NaMgBi in Pbca (temperature: 300) was studied in Boltzmann equation in PET-MAD, on a structure that the potential relaxed and DFT didn't, where its mean lattice thermal conductivity at 300 K by the Boltzmann equation in a learned potential equals 0.90 W/(m K), its lattice thermal conductivity in its best direction at 300 K by the Boltzmann equation in a learned potential equals 0.99 W/(m K), its lattice thermal conductivity in its worst direction at 300 K by the Boltzmann equation in a learned potential equals 0.84 W/(m K), its ratio of the best direction's lattice thermal conductivity to the worst's at 300 K by the Boltzmann equation in a learned potential equals 1.18, its mean lattice thermal conductivity with one isotope of each element at 300 K by the Boltzmann equation in a learned potential equals 0.91 W/(m K) and its mean width of the phonons, as a share of their frequency, at 300 K by the Boltzmann equation in a learned potential equals 3.90 %.
Li3AgPb2Te4 in P-3m1 was studied in r2SCAN+rVV10, where its bulk modulus equals 39 GPa.
Sr2ThNb2WO12 in C2/c was studied in DFT-r2SCAN, where its density equals 6.39 g/cm³, its energy above competing phases equals 28 meV/atom and its cohesive energy equals 6.78 eV/atom.
Within r2SCAN+rVV10, Cs3Bi (cesium bismuthide) in Fm-3m is found to have a volume of 49 Å³/atom.
AgCu3O2 in R-3m (temperature: 300) was studied in Boltzmann equation in r2SCAN+U, where its mean lattice thermal conductivity at 300 K by the Boltzmann equation in r2SCAN+U equals 2.47 W/(m K), its lattice thermal conductivity in its worst direction at 300 K by the Boltzmann equation in r2SCAN+U equals 2.10 W/(m K), its ratio of the best direction's lattice thermal conductivity to the worst's at 300 K by the Boltzmann equation in r2SCAN+U equals 1.53, its mean width of the phonons, as a share of their frequency, at 300 K by the Boltzmann equation in r2SCAN+U equals 3.39 % and its share of the lattice thermal conductivity that is tunnelling between modes at 300 K by the Boltzmann equation in r2SCAN+U equals 7.00 %.
Within r2SCAN+rVV10, Ag2Ti2O2(AsO4)(PO4) in Pna2_1 is found to have a calculated band gap of 2.7 eV.
Within DFT-HSE06, ordered In0.25Ga0.75N in P-43m is found to have a calculated least direct gap of 2.19 eV and a calculated band gap with spin-orbit coupling of 2.18 eV. In the lab, In0.25Ga0.75N (alloy, wurtzite, P63mc) shows a band gap of 2.71 eV (film, spectroscopic ellipsometry). In the lab, In0.25Ga0.75N (alloy, P63mc) shows a band gap of 2.55 eV (film, 105 nm, 295 K, optical transmission).
Within DFT-r2SCAN, a (010)-oriented Cr2AlB2 surface in Cmmm is found to have a surface energy of 2.4 J/m2.
Within DFT-r2SCAN, α-lanthanum metaborate is found to have a volume of 11 Å³/atom. Experiment gives it a volume of 10.60 Å³/atom (diffraction).
a (10-13)-oriented MoRuP2 surface in P6_3/mmc was studied in DFT-r2SCAN, where its surface energy equals 1.6 J/m2.
Within G₀W₀@PBEsol, Cu6Zn6Al in I4/mmm (start: PBEsol) is found to have a lifetime of holes at 2 eV by G0W0 from PBEsol of 18.1 fs, an inelastic mean free path of holes at 2 eV by G0W0 from PBEsol of 9.5 nm and an inelastic mean free path of electrons at 5 eV by G0W0 from PBEsol of 4.8 nm.
SrHf(BO3)2 in R-3 was studied in DFT-HSE06, where its calculated band gap equals 7.1 eV.
Ag3Cd2In in P-3m1 was studied in DFT-r2SCAN, where its density equals 9.63 g/cm³, its energy above competing phases equals 22 meV/atom, its cohesive energy equals 2.23 eV/atom and its states at Fermi level equals 0.22 per eV per atom.
Hf3Ge2 in P4/mbm was studied in DFT-r2SCAN, where its shear modulus equals 93 GPa and its Young's modulus equals 230 GPa.
Within r2SCAN+rVV10, ScTiH4 in P4/mmm is found to have a volume of 8 Å³/atom.
Within DFT-r2SCAN, YB12 (yttrium dodecaboride) in Fm-3m is found to have a volume of 8 Å³/atom. Experiment gives it a volume of 8.11 Å³/atom (diffraction).
a (0001)-oriented Cu3AsS3 surface in R3c was studied in r2SCAN+rVV10, where its surface energy equals 0.6 J/m2.
Within DFT-r2SCAN, Ca2GeSe4 in Pnma is found to have a bulk modulus of 37 GPa.
AgSbTe3 in R3m was studied in linear response in PBEsol, where its electron-phonon coupling λ equals 0.78.
V2W2O11 in P-1 was studied in r2SCAN+U, where its density equals 5.50 g/cm³ and its energy above competing phases equals 20 meV/atom.
a (210)-oriented Cs2TlAs3P4 surface in Pnma was studied in r2SCAN+rVV10, where its surface energy equals 0.3 J/m2.
Fe3GePo2 in P6_3/mmc was studied in DFT-r2SCAN, where its formation energy equals 0.0 eV/atom.
VWO4 in Pc was studied in r2SCAN+U+rVV10, where its density equals 7.68 g/cm³ and its energy above competing phases equals 31 meV/atom.
ordered CuGaSe0.5S1.5 in C2 was studied in HSE06 with spin-orbit coupling where it matters, averaged at 300 K, over all directions, where its mean hole mass in HSE06 equals 0.70 mₑ.